Computed values

Q: What does PET-OMat-S (machine-learned potential) give for fcc elemental silver?
A: The shear modulus (Hill average) is 21.85 GPa, the Young's modulus (Hill average) is 60.52 GPa, the elastic constant C11 is 102.4 GPa, the elastic constant C12 is 79.88 GPa, the elastic constant C44 is 33.95 GPa and the Poisson's ratio (Hill average) is 0.385.
Experiment gives Ag (Fm-3m) a shear modulus of 28.6 GPa, a Young's modulus of 79 GPa (fcc), a C11 of 122.2 GPa (single crystal), a C12 of 93.4 GPa (A1, single crystal, 298 K, adiabatic), a C44 of 43.7 GPa (single crystal) and a Poisson's ratio of 0.354 (from Voigt-averaged single-crystal constants).

Q: What does PBE give for ordered ZnS$_{0.75}$Te$_{0.25}$ (space group Cm)?
A: The shear modulus (Hill average) is 28.09 GPa and the Young's modulus (Hill average) is 72.77 GPa.

Q: What does MACE-MPA-0 (machine-learned potential) give for Ca$_2$TiRuO$_6$ (space group P4/mmm)?
A: The shear modulus (Hill average) is 68.53 GPa, the Young's modulus (Hill average) is 182.0 GPa, the elastic constant C11 is 260.5 GPa, the elastic constant C12 is 147.1 GPa, the elastic constant C13 is 119.7 GPa and the elastic constant C33 is 294.3 GPa.

Q: What does PET-OMAD-S (machine-learned potential) give for W$_4$Ti (space group I4/m)?
A: The shear modulus (Hill average) is 92.61 GPa, the Young's modulus (Hill average) is 247.1 GPa, the elastic constant C11 is 365.2 GPa, the elastic constant C12 is 185.6 GPa, the elastic constant C13 is 188.6 GPa and the elastic constant C33 is 377.7 GPa.

Task: estimate the MACE-MPA-0 (machine-learned potential) result for Ca2Mg4AsBi3 (space group Cm).
Answer: shear modulus (Hill average) 22.01 GPa and Young's modulus (Hill average) 55.24 GPa

Q: What does rigid-ion Morse (force field) give for wurtzite magnesia (space group P6$_3$mc)?
A: The shear modulus (Hill average) is 28.04 GPa, the Young's modulus (Hill average) is 77.80 GPa, the elastic constant C11 is 171.6 GPa, the elastic constant C12 is 116.5 GPa, the elastic constant C13 is 103.4 GPa and the elastic constant C33 is 109.0 GPa.
When MgO (Fm-3m) is measured, the shear modulus is 130.2 GPa (experimental value quoted from Sinogeikin and Bass) and the Young's modulus is 300 GPa (298 K).

Q: What does PET-MAD-S 1.6+D3(BJ) (machine-learned potential) give for HgMg$_2$SeTe$_2$ (space group Imm2)?
A: The shear modulus (Hill average) is 12.92 GPa, the Young's modulus (Hill average) is 35.06 GPa, the Poisson's ratio (Hill average) is 0.357, the longitudinal speed of sound in a polycrystal is 3.363 km/s, the transverse speed of sound in a polycrystal is 1.586 km/s and the elastic Debye temperature is 168.4 K.

Task: estimate the PET-MAD-S 1.6 (machine-learned potential) result for InAuSb$_2$ (space group P-4m2) (on the lattice of InGaSb2).
Answer: shear modulus (Hill average) 3.08 GPa, Young's modulus (Hill average) 9.05 GPa, elastic constant C11 57.48 GPa, elastic constant C12 42.55 GPa, elastic constant C13 50.06 GPa and elastic constant C33 50.74 GPa